First-principles data

When BAl3P2As2 [Cmm2] is calculated with DFT-HSE06, the volume is 19 Å³ per atom. We ran PET-OMat-S (machine-learned potential) on AlIrTiMg [F4̄3m, cubic] and found that its volume is 15 Å³ per atom. We ran DFT (LDA) on BaSiO3 [R-3m] and found that its volume is 11 Å³ per atom. We ran PBEsol+D3 on GaIn₅P₅As [P3m1, trigonal] and found that its volume is 25 Å³ per atom. We ran PET-MAD-S 1.6 (machine-learned potential) on ordered ZnGa₀.₅Al₀.₅ [C2/m, monoclinic] (+2.4% (001) biaxial strain) and found that its volume is 16 Å³ per atom. Experiment gives GaInO3 (P63/mmc) a volume of 11.42 Å³/atom (diffraction). We ran DFT (LDA) on GaInO3 [R3m] and found that its volume is 12 Å³ per atom. We ran DFT-r2SCAN on Rb₂Ge₂Se₅ [P2₁/c, monoclinic] and found that its volume is 35 Å³ per atom. When AgNa₂P [Cmcm, orthorhombic] is calculated with PET-OMAD-S (machine-learned potential), the volume is 21 Å³ per atom. As measured, unstrained InSc3N (Pm-3m) has a volume of 17.60 Å³/atom (diffraction). We ran DFT-PBEsol on antiperovskite InSc₃N (-1.2% (111) biaxial strain) and found that its volume is 17 Å³ per atom. We ran DFT-r2SCAN on InCuCo₃Sb [P3m1, trigonal] (remark: doubtful) and found that its volume is 14 Å³ per atom. When Co₅Ti [Cm, monoclinic] (+1.5% (010) biaxial strain) is calculated with EAM (force field), the volume is 12 Å³ per atom. We ran DFT-PBEsol on Ga₄CoSc₅ [P4/mmm, tetragonal] (-2% (001) biaxial strain) and found that its volume is 17 Å³ per atom. When HgInPd₁₀Se₂ [I4/mmm, tetragonal] (+2% (001) biaxial strain) is calculated with PET-MAD-S 1.6 (machine-learned potential), the volume is 17 Å³ per atom. When AgGaO2 (Pna21) is measured, the volume is 13.59 Å³/atom (293 K, diffraction). When AgGaO₂ (silver gallate) [P3m1, trigonal] is calculated with DFT-PBEsol, the volume is 11 Å³ per atom. We ran PET-OMat-S (machine-learned potential) on Nb3Co8Pt [P3m1] (at 12 GPa) and found that its volume is 12 Å³ per atom. We ran DFT-r2SCAN on GaPt₂Sc₃ [Immm, orthorhombic] (+0.5% (010) biaxial strain) and found that its volume is 19 Å³ per atom. In the lab, Sn (I41/amd) shows a volume of 27.05 Å³/atom (diffraction). We ran MACE-MPA-0 (machine-learned potential) on Sn (elemental tin) [Pm3̄n, cubic] and found that its volume is 28 Å³ per atom. In the lab, unstrained LuNi5 (P6/mmm) shows a volume of 13.39 Å³/atom (diffraction). We ran DFT-HSE06 on LuNi5 [P6/mmm] (+2% uniaxial strain along [0001]) (remark: doubtful) and found that its volume is 14 Å³ per atom. When W₂ReS₆ [Cm, monoclinic] is calculated with rev-vdW-DF2, the volume is 18 Å³ per atom. We ran vdW-DF2 on NiIr₂ [P3̄m1, trigonal] and found that its volume is 15 Å³ per atom. When TiTa2W5 [Pm] is calculated with EAM (force field), the volume is 17 Å³ per atom. When BiTiBaNaO₆ [F4̄3m, cubic] (+1% (001) biaxial strain) is calculated with DFT-r2SCAN, the volume is 14 Å³ per atom. Experimentally, WSi2 (I4/mmm) has a volume of 13.48 Å³/atom (diffraction). When hexagonal WSi2 [P6222] is calculated with DFT-PBEsol, the volume is 13 Å³ per atom. We ran DFT-PBEsol on Ni₂CoRu₅ [I4/mmm, tetragonal] (at 16 gigapascals) and found that its volume is 12 Å³ per atom. In the lab, C6H4N2O4 (P21/c) shows a volume of 10.42 Å³/atom (diffraction). We ran rVV10 on C₆H₄N₂O₄ [P2₁/c, monoclinic] and found that its volume is 10 Å³ per atom. We ran PET-MAD-S 1.6 (machine-learned potential) on SnPtHf₆ [P3̄, trigonal] and found that its volume is 21 Å³ per atom. When SrHgIn3 [I4mm] is calculated with DFT-HSE06, the volume is 28 Å³ per atom. We ran HSE12s on Pb₃Pt₂ [P3̄m1, trigonal] and found that its volume is 24 Å³ per atom. When Mo₅Ti₃ [P4/mmm, tetragonal] (-2.4% (110) biaxial strain) is calculated with DFT-HSE06, the volume is 15 Å³ per atom. When PdO₂F [C222₁, orthorhombic] (+1.5% (010) biaxial strain) is calculated with PET-OMAD-S (machine-learned potential), the volume is 12 Å³ per atom. When CrI₃ (chromium(III) iodide) [Pm3̄m, cubic] is calculated with PET-OMat-S (machine-learned potential), the volume is 33 Å³ per atom. In experiments on unstrained UReB3 (P63/mmc), the volume is 11.40 Å³/atom (diffraction). When UReB3 [P63/mmc] (+3.6% biaxial strain in the (0001) plane) is calculated with SevenNet-l3i5 (machine-learned potential), the volume is 12 Å³ per atom.